Within PBEsol+D3(BJ), AgBS2 (space group C2/c) is found to have a calculated band gap E_g of 1.48 eV. Within HSE06, YZn (space group Cmcm) is found to have an atomic volume of 24.0 A^3/atom. Experiment gives YZn (Pm-3m) a volume of 22.56 Å³/atom (diffraction). MnFe2ZnN (space group P4/mmm) (ε_biax = +2% in the (110) plane, all other strains zero) was studied in LDA, where its electronic DOS in a window of about ±0.2 eV centered on the Fermi energy equals 1.142 states/eV per atom, its spin polarization around the Fermi energy equals -20.84 % and its maximum atom-resolved spin moment equals 2.541 μB. Ta2WMo3 (space group P4/mmm) was studied in PET-OMat-S (machine-learned potential), where its ΔE_f equals -0.15 eV per atom. Within r²SCAN+rVV10, AgCu6Si (space group P-6m2) is found to have an electronic DOS in a window of about ±0.2 eV centered on the Fermi energy of 0.275 states/eV per atom. Within PET-OMat-S+D3(BJ) (machine-learned potential), GaP (space group P42/mnm) is found to have an atomic volume of 21.3 A^3/atom. In the lab, GaP (F-43m) shows a volume of 20.24 Å³/atom (diffraction). Within DD-PBE0, SrMg2S3 (space group P-3m1) (fixed CaMg2S3 cell) is found to have a calculated band gap E_g of 3.54 eV. Within HISS, BaSrZn (space group F-43m) is found to have an electronic DOS in a window of about ±0.2 eV centered on the Fermi energy of 1.332 states/eV per atom, a mean Fermi speed of 2.938 10⁵ m/s, an elastic modulus C11 of 24.65 GPa, an elastic modulus C12 of 9.00 GPa and an elastic modulus C44 of -0.08 GPa. Within SCAN, TiV2Si2 (space group P4/mbm) is found to have an electronic DOS in a window of about ±0.2 eV centered on the Fermi energy of 0.334 states/eV per atom. Within GAM, Ba2Pd2Ag (space group C2/m) is found to have an electronic DOS in a window of about ±0.4 eV centered on the Fermi energy of 0.530 states/eV per atom. Within HSE06, PbCd3S2Te2 (space group P3m1) (fixed HgCd3S2Te2 cell) is found to have a calculated lowest direct band-gap energy E_dir of 1.462 eV. TeSbBr (space group P3m1) was studied in HSE06+D3(BJ), where its calculated band gap E_g equals 1.11 eV. TaNb4Mo (space group Cmmm) was studied in HSE06, where its calculated band gap E_g equals 0.00 eV. BiAsSeTe2 (space group R-3m) was studied in r2SCAN, where its calculated lowest direct band-gap energy E_dir equals 0.421 eV. Ta2Co (space group I4/mcm) was studied in HSE06 (remark: doubtful: it includes the strain energy of another functional's geometry), where its ΔE_f equals -0.05 eV per atom. Ag2CuSbS4 (space group I-42m) was studied in HSE06, where its calculated band gap E_g equals 0.68 eV. Ni2Au (space group Fd-3m) was studied in r²SCAN+rVV10, where its atomic volume equals 12.5 A^3/atom. Within PET-OMat-S+D3(BJ) (machine-learned potential), BaLi2Te2 (space group I4/mmm) is found to have a lowest optical phonon frequency at Γ (imaginary shown as negative) of 64.17 cm⁻¹. KLaTi2O6 (space group C2/m) was studied in TM, where its ΔE_f equals -3.04 eV per atom. ScAl4P5 (space group I-4) was studied in r²SCAN+SOC, where its ΔE_f equals -0.79 eV per atom. ε-InSe (space group P-6m2) (at 6 GPa) was studied in LDA, where its atomic volume equals 24.5 A^3/atom. CdCN2 (space group R-3m) (uniaxial [11-20] strain of +1.5%, laterally clamped) was studied in PBEsol, where its strain energy E_s equals 1.058 meV per atom and its uniaxial tensile stress (negative in compression) equals 1.709 GPa. B2NP (space group Pmn21) was studied in HSE06, where its calculated band gap E_g equals 1.22 eV. WIr4Al5 (space group P4/mmm) was studied in MACE-MPA-0 (machine-learned potential), where its G_H equals 92.46 GPa, its Hill Young's modulus E_H equals 246.8 GPa, its elastic modulus C11 equals 340.0 GPa, its elastic modulus C12 equals 207.4 GPa, its elastic modulus C13 equals 206.0 GPa and its elastic modulus C33 equals 317.9 GPa.